Cr3Mo2WB6 (C2)
functional: r2SCAN meta-GGA
cell volume per atom: 9 Å³ per atom

PtCd3 (P4/mmm)
functional: PET-OMAD-S (machine-learned potential)
elastic stiffness c44: 19.57 GPa
Hill-averaged Poisson ratio: 0.363
polycrystalline longitudinal sound velocity: 3.222 km/s
S-wave velocity of the polycrystalline material: 1.496 km/s
Debye temperature from elastic wave velocities: 189.4 K

Y5N4 (R-3m)
functional: HSE06+D3(BJ)
density of states within about 0.2 eV of the Fermi energy: 0.252 states/eV per atom

V4CrMo3 (Fmmm)
functional: DFT (PBEsol)
Debye temperature from elastic wave velocities: 430.0 K

Sr2Hg2PAs (P-6m2)
functional: r2SCAN meta-GGA
formation enthalpy: -0.7 eV per atom

VWRh6 (P4/mmm)
functional: SCAN+rVV10
remark: doubtful: it includes the strain energy of another functional's geometry
formation enthalpy: -0.4 eV per atom

TiTaSi (P4/nmm)
functional: HSE06 hybrid DFT
formation enthalpy: -0.6 eV per atom

Hf4CuGeC2 (P-6m2)
functional: PET-OMAD-S (machine-learned potential)
bulk elastic modulus: 146 GPa

CdZn3Se3Te (R3m), lattice parameters set to MgZn3Se3Te values
functional: r2SCAN meta-GGA
remark: without LO-TO splitting
highest phonon wavenumber at q = 0 (without LO–TO splitting): 240 cm⁻¹

Li3BrCl2 (Imm2)
functional: PBEsol+D3(BJ)
orientationally averaged electronic relative permittivity ε_r,∞: 2.620
static refractive index n(0) averaged over directions: 1.619

Mo2O2IBr3 (P1)
functional: HISS
remark: doubtful
magnetic moment: 0.2 μB per atom

zinc-blende CdS (F-43m)
functional: PBEsol+D3
calculated electronic band gap: 0.9 eV
expt.: band gap 2.4 eV (sphalerite)

Cu2ZnSnO4 (C2/m)
functional: DFT (PBEsol)
bulk elastic modulus: 133 GPa

Li5GaO4 (P2/m), lattice parameters set to Li5InO4 values
functional: evGW0@r2SCAN
calculated E_g^dir: 5.775 eV

KSnP (P3m1)
functional: DFT (PBEsol)
elastic stiffness c13: 14.90 GPa
elastic stiffness c33: 46.23 GPa
elastic stiffness c44: 13.17 GPa
Hill-averaged Poisson ratio: 0.259
polycrystalline longitudinal sound velocity: 3.883 km/s
S-wave velocity of the polycrystalline material: 2.213 km/s

ScSnTe (P4/nmm), pressure: 1 GPa
functional: DFT-LDA
density of states within about 0.2 eV of the Fermi energy: 0.487 states/eV per atom

Heusler FeCo2Ge (Fm-3m)
functional: DFT-LDA
formation enthalpy: -0.2 eV per atom
expt.: formation enthalpy -46.39 kJ/mol (powder, 298 K, high-temperature direct synthesis calorimetry)

Sc2YAlO6 (R-3)
functional: DFT-LDA
formation enthalpy: -3.7 eV per atom

Ga2B2AsPSb2 (C2)
functional: DFT-LDA
formation enthalpy: 0.1 eV per atom

In7P2As2Sb3 (R3m), -1.2% uniaxial strain along [0001]
functional: PET-OMat-S (machine-learned potential)
cell volume per atom: 31 Å³ per atom

Zn3Cd3SeTe5 (P3m1)
functional: HSE06 hybrid DFT
calculated electronic band gap: 1.2 eV

SrPtMg2Si (I4mm)
functional: rMS-RPBEl
remark: doubtful: it includes the strain energy of another functional's geometry
formation enthalpy: -0.5 eV per atom

BaMgBiF (P4/nmm), +2% biaxial strain in the (001) plane
functional: r2SCAN+D3(BJ)
calculated electronic band gap: 1.4 eV
expt.: unstrained BaMgBiF (LaOAgS-type (1111) tetragonal, P4/nmm): band gap 0.9 eV (powder, diffuse reflectance)

Cd3BeSeTe3 (Pmm2), on the lattice of Hg3BeSeTe3
functional: ωB97X
calculated E_g^dir: 5.805 eV

CAl4Cl6O (R3m)
functional: HSE06+D3(BJ)
min. optical phonon freq. at Γ (imag. as negative): -97.95 cm⁻¹

Mg2Be2SSe3 (P3m1)
functional: evGW@r2SCAN
calculated electronic band gap: 5.0 eV

SrLa2S2F4 (I4/mmm), +1% isotropic strain within the (001) plane
functional: PET-MAD-S 1.6 (machine-learned potential)
cell volume per atom: 18 Å³ per atom

NiAl3 (Pmmm)
functional: DFT (PBEsol)
remark: doubtful
mean Fermi velocity ⟨v_F⟩: 7.475 10⁵ m/s

Zn2SO (Pm)
functional: DFT (PBEsol)
formation enthalpy: -1.1 eV per atom

GaAl2NP2 (P3m1), -0.5% biaxial strain in the (0001) plane
functional: r2SCAN meta-GGA
min. optical phonon freq. at Γ (imag. as negative): 84.63 cm⁻¹

Li2HgSiS3Se (Cm)
functional: MACE-MPA-0 (machine-learned potential)
formation enthalpy: -0.8 eV per atom

InAl3P2Sb2 (R3m), +1.5% isotropic strain within the (0001) plane
functional: PET-OMat-S (machine-learned potential)
min. optical phonon freq. at Γ (imag. as negative): 41.40 cm⁻¹